- BaSrHf2O6 (space group P4/mmm), +1.5% biaxial strain in the (001) plane: r²SCAN strain along the (001) plane normal -0.680 %
- Gd2OsSi3 (space group P63/mmc, no. 194): PBE+U cell volume per atom 19.7 Å3/atom
- HfNiGe2Si2 (space group F222, no. 22), keeping the TiNiGe2Si2 lattice: r²SCAN D(E) averaged from about 0.2 eV below to about 0.2 eV above EF 0.501 states/eV per atom
- Al5In3P2Bi2Sb4 (space group Cm, no. 8): GGA-PBE calculated bandgap 0.00 eV
- PdNiSi2 (space group P21, no. 4), under biaxial strain of +1% in the (010) plane, other dimensions fixed: GGA-PBE average nearest-neighbor distance ⟨dNN⟩ 2.438 Å, shortest bond length from Pd to its first coordination sphere 2.449 Å, d_max from Pd to its first coordination shell 3.075 Å
- PbTiSe3 (space group Amm2, no. 38), keeping the PbTiS3 lattice: MS2 (remark: doubtful) D(E) averaged from about 0.2 eV below to about 0.2 eV above EF 0.050 states/eV per atom
- MnFeNi6 (space group P4/mmm, no. 123), under biaxial strain of +2% in the (001) plane: WC calculated bandgap 0.00 eV
- PtBi2 (space group P31m): r²SCAN D(E) averaged from about 0.2 eV below to about 0.2 eV above EF 0.376 states/eV per atom
- beta1-Ni3Si: PET-OMat-S (machine-learned potential) Voigt–Reuss–Hill shear modulus 110.6 GPa, Young's modulus E in the Hill approximation 283.3 GPa, elastic tensor component C11 319.0 GPa, elastic tensor component C12 163.2 GPa, elastic tensor component C44 139.9 GPa, VRH Poisson's ratio 0.281 [measured: Young's modulus = 139.3 GPa]
- Ge7Si9 (space group P3m1, no. 156): PET-MAD-S 1.6 (machine-learned potential) formation enthalpy 0.02 eV per atom
- Si6GeC5 (space group P31m), +2% biaxial strain in the (0001) plane, other dimensions held: GGA-PBE effective mass of electrons 0.33 m₀
- SnGe3Se4 (space group Pm), -0.75% uniaxial strain along [010]: HSE06@PBE calculated smallest direct gap 1.353 eV
- Li6S2HI (space group C2, no. 5), under biaxial strain of -3% in the (001) plane: GGA-PBEsol strain energy 5.345 meV atom⁻¹, ⟨σ∥⟩ (tension positive) -1.506 GPa
- NbRuCo3Cu3 (space group P-4m2, no. 115): BLYP D(E) averaged from about 0.2 eV below to about 0.2 eV above EF 0.954 states/eV per atom, spin polarisation in the vicinity of the Fermi level -42.29 %, maximum spin magnetic moment on a single atom 1.264 μB
- Sr2Zr2P3Cl3 (space group Amm2), at 2 GPa: GGA-PBEsol D(E) averaged from about 0.2 eV below to about 0.2 eV above EF 0.107 states/eV per atom
- GeBiInTe4, sheet: rev-vdW-DF2 formation enthalpy -0.15 eV per atom
- Tl3BiF6 (space group Fm-3m, no. 225), under an applied pressure of 2 GPa: GGA-PBE effective mass of electrons 0.80 m₀
- Sc2GaAlN4 (space group R3m, no. 160), under an applied pressure of 3 GPa: GGA-PBE ε(0) 46.0
- VNb3N4 (space group R-3m, no. 166), under an applied pressure of 16 GPa: GGA-PBE unit-cell parameter a 3.028 Å, c 29.68 Å, ρ 8.153 g/cc, average nearest-neighbor distance ⟨dNN⟩ 2.129 Å, shortest bond length from V to its first coordination sphere 2.069 Å, d_max from V to its first coordination shell 2.069 Å
- Mg2CdSnO4 (space group Pm), at 2 GPa: rev-vdW-DF2 unit-cell parameter a 3.455 Å, b 4.030 Å, c 7.364 Å, ρ 5.629 g/cc, average nearest-neighbor distance ⟨dNN⟩ 2.091 Å, shortest bond length from Sn to its first coordination sphere 2.202 Å
- tetragonal CsO2 (space group I4/mmm, no. 139), under biaxial strain of -2.4% in the (001) plane: GGA-PBEsol strain along the (001) plane normal 0.428 %
- InGaAl2N4 (space group P-42m): GGA-PBEsol ε(0) 10.1
- LiMnPO4 (space group Pnma), +3% uniaxial strain along [001]: PBEsol+U (remark: not the ground state) calculated bandgap 3.26 eV
- Pt2GeSi (space group P21, no. 4): r²SCAN (remark: doubtful: it includes the strain energy of another functional's geometry) formation enthalpy -0.39 eV per atom
- As3SbSe3Te3 (space group Cm, no. 8): GGA-PBEsol ρ 6.213 g/cc, average nearest-neighbor distance ⟨dNN⟩ 2.708 Å, unit-cell parameter a 19.23 Å, b 3.966 Å, c 6.841 Å, cell angle beta (conventional cell) 98.22 degrees
- YLuAl2O6 (space group P-3m1, no. 164), under biaxial strain of -1.2% in the (0001) plane: MACE-MPA-0 (machine-learned potential) lowest zone-center optical phonon frequency (negative if imaginary) 94.81 cm-1
- Pb2SnTiO6 (space group Amm2): GGA-PBEsol (remark: doubtful) harmonic mean of the directional hole effective masses 0.615 m₀
- La2Si2O7 (space group P21/m, no. 11), under biaxial strain of +1% in the (001) plane: r²SCAN d_max from Si to its first coordination shell 1.679 Å
- AlN (space group P63/mmc, no. 194): LDA (VWN) calculated smallest direct gap 2.581 eV [measured: AlN (F-43m): smallest direct gap = 5.93 eV (film, spectroscopic ellipsometry)]
- Al2SeS (space group P-6m2, no. 187): LDA elastic tensor component C13 11.36 GPa, elastic tensor component C33 35.22 GPa, elastic tensor component C44 8.63 GPa
- BaPbZr2O6 (space group Pmm2, no. 25): GGA-PBEsol calculated smallest direct gap 3.518 eV
- Hf3Ti5N8 (space group Pmmm), +1.6% uniaxial strain along [100], other dimensions held: GGA-PBE D(E) averaged from about 0.4 eV below to about 0.4 eV above EF 0.434 states/eV per atom, strain energy 4.563 meV atom⁻¹, uniaxial stress σ (positive in tension) 8.647 GPa